First-principles data

When Rh on Ti's site in Zr2TiO6 [P42/mnm] is calculated with the study of a defect (r2SCAN, against HSE06's band edges), the defect formation energy E_f (EF at midgap, most favorable chemical potentials) is 0.49 eV.
When Sc₂Co [I4/mcm] is calculated with GGA-PBEsol, the formation enthalpy is -0.26 eV atom⁻¹. In experiments on Sc2Co (I4/mcm), the formation enthalpy is -80.09 kJ/mol (powder, direct synthesis calorimetry).
We ran GGA-PBEsol on Ta₈Sn (110) [I4/mmm] and found that its E_surf is 2.13 J/m^2.
When Hf₄GaSi (100) [P4/mcc] is calculated with RPBE, the RPBE molecular adsorption energy of N₂ is -3.25 eV.
When the (101) surface of Zr4N5 [C2/m] is calculated with r²SCAN, the work function Φ is 2.87 eV.
We ran r²SCAN on MgPt₆Cu [Fm3̄m] (species: O2) and found that its −ΔE_rxn for O₂ uptake is 7.28 eV per molecule and its first-step O₂ uptake by mass is 0.5 %.
We ran HSE06 on Cu₂InSe₂S [Cc] and found that its formation enthalpy is -0.43 eV atom⁻¹.
We ran HSE06 on AgCu₂NbSe₄ [P4̄2m] and found that its formation enthalpy is -0.63 eV atom⁻¹.